Calculated properties

formula, symmetry, case, method, remark, result, observed
AsGaS4, I-4, -, r2SCAN, -, crystal density 3.115 g/cc; mean nearest-neighbor separation 2.200 Å; a-axis lattice constant 5.668 Å; lattice parameter c 9.056 Å; average nearest-neighbor distance at the 4-coordinate Ga site 2.290 Å, -
ordered SnS1.5Se0.5, Ima2, -, HISS, -, computed E_gap 1.86 eV, -
As2Ga4NP, P-42m, -, mBEEF, -, E_form -0.28 eV/atom, -
GeNi2SiV2, P4mm, -, PBEsol, -, K_0 200 GPa, -
CsCuK4O2Se, P4/mmm, [001] axis strained uniaxially by -1.5%, r2SCAN, -, strain energy 1.189 meV atom⁻¹; axial stress under uniaxial loading (tensile positive) -0.897 GPa, -
Nb3Pd2, I4/mmm, -, r²SCAN-L, -, E_form -0.23 eV/atom, -
BiFe2LaO6, R32, -, PBEsol+SOC, doubtful: it includes the strain energy of another functional's geometry, enthalpy of mixing ΔH_mix from the R-3c end members LaFeO3 and BiFeO3 -1.805 meV atom⁻¹, -
MnPbPd2, Fm-3m, -, MACE-MPA-0 (machine-learned potential), -, volume per atom 17.6 Å³ per atom, -
Nb2PtAl3, Cmmm, +1% biaxial strain in the (001) plane, HSE06, -, min. optical phonon freq. at Γ (imag. as negative) 59.03 cm^-1, -
F6FeLa, Fm-3m, (110)-plane biaxial strain: +0.8%, CAM-B3LYP, -, maximum spin magnetic moment on a single atom 4.291 μ_B; strain energy 0.947 meV atom⁻¹; direction-averaged in-plane stress σ_ip (positive for tension) 0.963 GPa, -
Mo3N4Zr3, R32, -, r2SCAN, -, phonon-induced electrical resistivity parallel to the basal plane at 300 K 85.37 μΩ cm; phonon resistivity ρ_ph parallel to c at T = 300 K 67.94 μΩ cm; electron-phonon coupling strength λ 0.683; mean free path l_e of conduction electrons at 300 K 2.255 nm, -
Mg2ZnS3, P-3m1, on the lattice of Mg2ZnSe3, HSE06, -, computed smallest direct gap 2.877 eV, -
BeCd4Te6Zn, Cm, -, r2SCAN, -, static dielectric constant ε_0 10.3, -
La6InAgZn4, I4/mmm, -, r2SCAN, -, a-axis lattice constant 5.362 Å; lattice parameter c 22.92 Å; crystal density 6.641 g/cc; mean nearest-neighbor separation 3.267 Å; shortest Ag nearest-neighbour distance 3.383 Å; longest center-to-vertex distance in the Ag coordination polyhedron 3.895 Å, -
BaBiO3, R3, -, RS-DDH, -, computed E_gap 3.42 eV, -
Au6InSn, Fm-3m, -, MS2, -, E_form -0.09 eV/atom, -
CdGa4Sb4Te, R3m, same cell size and shape as CdGa4Sb4Se, r²SCANh, -, computed E_gap 0.94 eV, "unstrained CdGa4Sb4Te (alloy, F-43m): band gap 0.8 eV (300 K, handbook value)"
Al8As3P4Sb, P3m1, [11-20] axis strained uniaxially by -1.5%, r2SCAN, -, min. optical phonon freq. at Γ (imag. as negative) 36.33 cm^-1, -
Na2PRb, Pmmn, -, PET-OMAD-S (machine-learned potential), -, K_0 16 GPa, -
NaSTl, P4/nmm, -, vdW-DF3-opt2, -, volume per atom 25.1 Å³ per atom, -
ordered ZnS0.2Te0.8, R3m, "[11-20], [0001] shear strain component = +1.12%", PBEsol, -, strain energy 0.224 meV atom⁻¹; shear stress τ 0.245 GPa, -
PtCd5, P-62m, on the lattice of PtAg5, r2SCAN, -, "near-Fermi-level density of states (DOS, window half-width ≈ 0.2 eV) 0.249 states/eV per atom; ħω_p (directional average) 7.755 eV; ħω_p,ab 7.554 eV; Drude plasma energy ħω_p along the c axis 8.143 eV; orientationally averaged ρλ figure of merit 10.38 10⁻¹⁶ Ω m²; bulk resistivity × MFP, basal plane 10.78 10⁻¹⁶ Ω m²", -
CuBOSe, Cc, at 6 GPa, HISS+SOC, -, computed smallest direct gap 3.086 eV, -
C3GeNbSi2Sn, Cm, -, HSE06, -, "near-Fermi-level density of states (DOS, window half-width ≈ 0.2 eV) 0.340 states/eV per atom", -
AgCuS4SiZn, I-4, -, HSE06, -, computed E_gap 2.38 eV, -
Br3ClCs2Pd, Amm2, -, BLYP, -, E_form -1.53 eV/atom, -
BiLaO6Sr2, R-3, -, PBEsol, -, C13 61.98 GPa; C33 145.8 GPa; C44 45.75 GPa; ν_VRH 0.301; v_L (polycrystal) 5.170 km s⁻¹; isotropic aggregate V_S 2.756 km s⁻¹, -
rock-salt strontium oxide, Fm-3m, -, r2SCAN, -, computed smallest direct gap 3.846 eV, "smallest direct gap 5.79 eV (NaCl structure, 2 K, at X)"
Ba4BrI4P, C2/m, -, LDA, doubtful: it includes the strain energy of another functional's geometry, enthalpy of mixing ΔH_mix from the C2/m end members Ba4PI5 and Ba4PBr5 9.861 meV atom⁻¹, -
V5RhAl2, P-4m2, -, PBEsol, -, "near-Fermi-level density of states (DOS, window half-width ≈ 0.2 eV) 0.766 states/eV per atom; polycrystalline shear modulus in the Voigt-Reuss-Hill approximation 96.89 GPa; E_VRH 248.4 GPa; C11 335.3 GPa; C12 120.4 GPa; C13 103.5 GPa", -
LiNiP, P4/nmm, -, revTPSS, doubtful: the cell isn't fully relaxed, E_form -0.60 eV/atom, -
fluorite-type tin dioxide, -, -, SevenNet-l3i5 (machine-learned potential), -, total-energy difference E − E_Pnma 109.2 meV atom⁻¹, -